DFT results

DFT (PBE) run on rhombohedral ordered Al₀.₅In₁.₅O₃ [R3, No. 146] finished: electron band mass = 0.19 m_0
GW (G0W0 from PBE) run on tetragonal yttrium tantalate [P4̄m2, No. 115] finished: calculated bandgap = 3.67 eV [measured: YTaO4 (phase not stated): optical gap = 5.1 eV (undoped, absorption and luminescence spectra)]
DFT (PBEsol) run on Cu2SiO4 [I41/amd] (remark: doubtful) finished: electronic DOS in a window of about ±0.4 eV centered on the Fermi energy = 0.274 states/eV per atom
DFT-LDA run on orthorhombic ordered Hf₀.₅Zr₀.₅O₂ [Pmmn, No. 59], +1.6% (001) biaxial strain finished: a-axis length = 3.601 angstrom, lattice constant b = 3.601 angstrom, lattice parameter c = 10.13 angstrom, density = 8.438 g/cm3, nearest-neighbor distance averaged over all atoms = 2.077 angstrom, shortest bond length from Hf to its first coordination sphere = 2.072 angstrom
DFT-LDA run on Li2PbO3 [Cmc21] finished: electron band mass = 0.44 m_0
hybrid DFT (HSE06) run on tetragonal In₂CdSiO₆ [I4/m, No. 87], at the lattice parameters of MgIn₂SiO₆ finished: calculated lowest direct bandgap = 1.794 eV
RPBE run on tetragonal Ga₂LuLaO₆ [P4/mmm, No. 123] (remark: doubtful) finished: directionally averaged hole effective mass (harmonic mean) = 1.846 m_0
DFT (PBE) run on SnSi3S8 [C2], +5.4% shear strain between [010] and [001] (remark: doubtful) finished: directionally averaged hole effective mass (harmonic mean) = 0.954 m_0
DFT (PBEsol) run on orthorhombic RuMoN₂ [Cmc2₁, No. 36] (remark: doubtful: it includes the strain energy of another functional's geometry) finished: formation energy per atom = -0.13 eV/atom
DFT-LDA run on rhombohedral Ge₅Si₉ [R3m, No. 160], +0.75% uniaxial strain parallel to [0001] finished: directionally averaged hole effective mass (harmonic mean) = 0.153 m_0, strain-induced change in total energy = 0.633 meV/atom, stress along the uniaxial loading direction (positive for tension) = 1.282 GPa
DFT-LDA run on monoclinic silica [C2, No. 5], +1% (001) biaxial strain finished: strain-induced change in total energy = 1.051 meV/atom, half-trace of the in-plane stress tensor (compression negative) = 1.018 GPa
RPBE run on orthorhombic BiInF₄ [Cmmm, No. 65] finished: formation energy per atom = -2.19 eV/atom
DFT (PBEsol) run on rhombohedral iron platinum [R3̄m, No. 166], spin polarization neglected finished: V/N = 12.7 Å^3/atom [measured: FePt (P4/mmm): volume = 13.80 Å³/atom (diffraction)]
DFT (PBE) run on hexagonal tungsten carbide [P6₃mc, No. 186], +1.2% (0001) biaxial strain finished: V/N = 12.3 Å^3/atom [measured: unstrained WC (P-6m2): volume = 10.38 Å³/atom (diffraction)]
DFT (r2SCAN) run on trigonal ordered Ga₀.₅Al₀.₅P [P3m1, No. 156], pressurized to 4 GPa finished: V/N = 19.5 Å^3/atom
PET-OMat-S (machine-learned potential) run on Pb2Sn4S3Se3 [Pm] finished: V/N = 27.3 Å^3/atom
SCAN run on tetragonal ordered In₀.₅Ga₀.₅Se [P4/mmm, No. 123] (remark: doubtful) finished: average v_F = 8.342 10⁵ m/s
DFT (PBE) run on hexagonal GaInS₃ [P6₃/mmc, No. 194] finished: a-axis length = 4.018 angstrom, lattice parameter c = 15.61 angstrom, density = 4.271 g/cm3, nearest-neighbor distance averaged over all atoms = 2.482 angstrom
PET-OMat-S (machine-learned potential) run on ZrHfN2 [P4/mmm] finished: modulus of rigidity (Hill average) = 131.8 GPa, E_Hill = 335.7 GPa, stiffness matrix element C11 = 414.1 GPa, stiffness matrix element C12 = 208.6 GPa, stiffness matrix element C13 = 118.7 GPa, stiffness matrix element C33 = 503.2 GPa
RPBE+U run on tetragonal STO [P4mm, No. 99] finished: calculated lowest direct bandgap = 2.753 eV [measured: SrTiO3 (perovskite, Pm-3m): smallest direct gap = 3.75 eV (ellipsometry)]
rigid-ion Morse (force field) run on pyrite-type titanium dioxide [Pa3̄, No. 205] finished: modulus of rigidity (Hill average) = 106.1 GPa, E_Hill = 277.3 GPa, stiffness matrix element C11 = 387.8 GPa, stiffness matrix element C12 = 164.3 GPa, stiffness matrix element C44 = 102.5 GPa, ν_VRH = 0.306 [measured: TiO2 (rutile, P42/mnm): shear modulus = 111 GPa, Poisson's ratio = 0.27 (ceramic, fully dense); TiO2 (tetragonal): Young's modulus = 280 GPa]
PBEsol+U run on tetragonal ScFeLa₂O₆ [P4/mmm, No. 123] (remark: doubtful) finished: largest atomic spin magnetic moment = 2.007 μB
DFT-LDA run on monoclinic ordered In₀.₂₅Ga₀.₅Al₀.₂₅Sb [Cm, No. 8] finished: min. optical phonon freq. at Γ (imag. as negative) = 37.20 cm⁻¹
PBE+D3(BJ) run on hexagonal AlBNP [P6̄m2, No. 187], -1% (0001) biaxial strain finished: strain perpendicular to the (0001) plane = -0.018 %
SevenNet-0+D3(BJ) (machine-learned potential) run on MgHg3S4 [Pm] finished: formation energy per atom = -0.51 eV/atom
DFT (PBE) run on trigonal Bi₂Cu₃PS₆ [P3̄m1, No. 164] finished: density = 6.239 g/cm3, nearest-neighbor distance averaged over all atoms = 2.596 angstrom, a-axis length = 3.769 angstrom, lattice parameter c = 18.00 angstrom, ⟨d_NN⟩ (Cu site, 6-fold coordination) = 2.549 angstrom
GFN1-xTB (tight binding) run on tetragonal ordered InP₀.₅As₀.₅ [P4̄m2, No. 115], pressurized to 1 GPa finished: min. optical phonon freq. at Γ (imag. as negative) = 25.47 cm⁻¹
DFT (PBE) run on monoclinic ordered WS₁.₅Se₀.₅ [Cm, No. 8] (remark: doubtful) finished: electron band mass = 0.50 m_0
PBE+U run on tetragonal Ni₉CoCu₂O₁₆ [P4̄m2, No. 115] finished: magnetic moment = 0.04 μB/atom
DFT (PBE) run on rhombohedral ordered RuGe₀.₇₅Si₀.₂₅ [R3, No. 146], -2% (112̄0) biaxial strain finished: strain-induced change in total energy = 13.80 meV/atom, half-trace of the in-plane stress tensor (compression negative) = -7.618 GPa
DFT-LDA run on Mo3Si5C8 [P3m1], +2% biaxial strain in the (10-10) plane, other dimensions held finished: electronic DOS in a window of about ±0.4 eV centered on the Fermi energy = 0.402 states/eV per atom, strain-induced change in total energy = 13.83 meV/atom, half-trace of the in-plane stress tensor (compression negative) = 10.28 GPa
DFT (PBE) run on body-centered cubic ruthenium finished: V/N = 14.2 Å^3/atom [measured: Ru (P63/mmc): volume = 13.57 Å³/atom (diffraction)]